ScZr2Rh4Zn (R-3m); DFT (LDA); density of states within about 0.2 eV of the Fermi energy: 0.650 states/eV per atom
FePt6Ni (P4/mmm, No. 123), +3% biaxial strain in the (001) plane; MACE-MPA-0 (machine-learned potential); E_strain: 19.27 meV atom⁻¹; mean in-plane stress σ∥ (positive = tensile): 6.333 GPa
Ti8Ge (I4/mmm, No. 139), +1% uniaxial strain along [110]; DFT (r2SCAN); a: 8.772 Å; lattice constant c: 3.929 Å; mass per unit volume: 5.004 g/cm3; avg. NN distance rNN: 2.829 Å; shortest Ge–X distance (X in the first shell): 2.813 Å; maximum distance from Ge to its first-shell neighbors: 2.911 Å
CoFePtNi (P4mm, No. 99); DFT (r2SCAN); E_form: -0.09 eV atom⁻¹
pyrochlore Ca2Ta2O7, +1.6% uniaxial strain along [111]; hybrid DFT (HSE06); calculated Eg^dir: 3.746 eV; directionally averaged hole effective mass (harmonic mean): 1.705 m₀; E_strain: 2.782 meV atom⁻¹; uniaxial stress σ (positive in tension): 4.557 GPa
YTeF (P4/nmm, No. 129); DFT-PBEsol; mass per unit volume: 6.559 g/cm3; avg. NN distance rNN: 2.679 Å; a: 4.008 Å; lattice constant c: 7.423 Å; ⟨dNN⟩ (Y site, 4-fold coordination): 2.476 Å
AuRhS2 (P2/c); hybrid DFT (HSE06); average electron effective mass: 0.22 m₀
In5GaAlN7 (R3m, No. 160), -1.5% uniaxial strain along [0001]; DFT (r2SCAN); E_strain: 3.273 meV atom⁻¹; uniaxial stress σ (positive in tension): -5.732 GPa
ZrGeO4 (I4_1/a, No. 88), +4.5% shear strain between [100] and [001]; DFT-PBEsol (remark: doubtful); average electron effective mass: 0.87 m₀
1T-ZrTe2 (P-3m1), +1.6% uniaxial strain along [1-100]; rev-vdW-DF2; density of states within about 0.2 eV of the Fermi energy: 0.328 states/eV per atom; mean Fermi speed: 4.536 10⁵ m/s; E_strain: 1.414 meV atom⁻¹; uniaxial stress σ (positive in tension): 1.033 GPa
HgPb4S3Se2 (I4/mmm, No. 139); DFT (r2SCAN); average electron effective mass: 0.26 m₀
MgCdHg2Te4 (Pmm2, No. 25); PBEsol+D3(BJ) (remark: doubtful: it includes the strain energy of another functional's geometry); E_form: -0.24 eV atom⁻¹
NbPt4Se8Te2 (P3m1), at 0.5 GPa; MS0; density of states within about 0.4 eV of the Fermi energy: 0.303 states/eV per atom
Ga4NAs2Sb (R3m, No. 160); DFT (r2SCAN); mass per unit volume: 5.509 g/cm3; avg. NN distance rNN: 2.294 Å; a: 3.906 Å; lattice constant c: 38.63 Å; average distance from the Ga site to its first coordination shell: 2.404 Å
As2O3 (P-42_1c, No. 114); MS2; V/N: 16.7 Å³ per atom [observed: As2O3 (P21/c): volume 15.30 Å³/atom (diffraction)]
PdZnO2 (R-3m, No. 166), +3.6% shear strain between [1-100] and [0001]; DFT (r2SCAN); avg. NN distance rNN: 1.952 Å; shortest O–X distance (X in the first shell): 1.928 Å; maximum distance from O to its first-shell neighbors: 2.055 Å
FeNi5 (C2/m); MACE-MPA-0 (machine-learned potential); bulk modulus: 199 GPa
Cs2Na2Mg4Sb3As (I4mm, No. 107); DFT (r2SCAN); directionally averaged hole effective mass (harmonic mean): 0.549 m₀; Voigt–Reuss–Hill shear modulus: 8.65 GPa; Hill-averaged Young's modulus: 22.44 GPa; c11: 44.56 GPa; c12: 12.38 GPa
Li3PSe4 (Pmn2_1, No. 31), -2.4% biaxial strain in the (010) plane; hybrid DFT (HSE06) (remark: doubtful); average electron effective mass: 0.62 m₀
Sr2AgCd (P2_1/m, No. 11); WC; E_form: -0.31 eV atom⁻¹
MgNbOsAl (F-43m, No. 216); DFT-PBEsol (remark: without LO-TO splitting); highest phonon wavenumber at q = 0 (without LO–TO splitting): 367 cm-1
Sn4S5Te3 (P3m1, No. 156); rev-vdW-DF2; density of states within about 0.4 eV of the Fermi energy: 0.361 states/eV per atom
NbS2 (R3m, No. 160); DFT (LDA); density of states within about 0.2 eV of the Fermi energy: 0.690 states/eV per atom
CoNi12Ag3 (P4/mmm, No. 123); DFT-PBEsol; density of states within about 0.4 eV of the Fermi energy: 1.429 states/eV per atom; near-EF spin polarization: -58.79 %; Voigt–Reuss–Hill shear modulus: 83.18 GPa; Hill-averaged Young's modulus: 219.2 GPa; c11: 265.1 GPa; c12: 168.7 GPa
AgInS (Ima2), on the lattice of AgAuS; r2SCAN+D3(BJ); power reflection coefficient at 589 nm: 44.42 %; refractive index at 589 nm: 3.018; 589 nm extinction coefficient: 2.362; refractive index at 193 nm: 1.305; 193 nm extinction coefficient: 1.837
SrAg3 (Pmmn); DFT (LDA); E_form: -0.15 eV atom⁻¹
antiperovskite La3InN (Pm-3m), +4.5% biaxial strain in the (001) plane; AM05; calculated E_gap: 0.00 eV
W4IrPt3 (Fmm2, No. 42), -0.8% uniaxial strain along [010]; DFT-PBEsol; V/N: 14.9 Å³ per atom
ZrScRu (Pmmm); PET-OMat-S (machine-learned potential); Voigt–Reuss–Hill shear modulus: 52.13 GPa; Hill-averaged Young's modulus: 133.8 GPa; Hill-averaged Poisson ratio: 0.283; polycrystalline P-wave velocity: 5.018 km s⁻¹; isotropic aggregate VS: 2.761 km s⁻¹; Debye temperature derived from elastic moduli: 342.2 K
CH5NO2 (Pc, No. 7), at 1 GPa; HSE06+D3; calculated Eg^dir: 6.528 eV
CsYS2 (P6_3/mmc, No. 194); DFT-PBEsol; V/N: 27.9 Å³ per atom
ZnInAsSe (R3m, No. 160); DFT-PBEsol; Voigt–Reuss–Hill shear modulus: 26.07 GPa; Hill-averaged Young's modulus: 67.96 GPa; c11: 97.54 GPa; c12: 40.10 GPa; c13: 34.12 GPa; c33: 106.6 GPa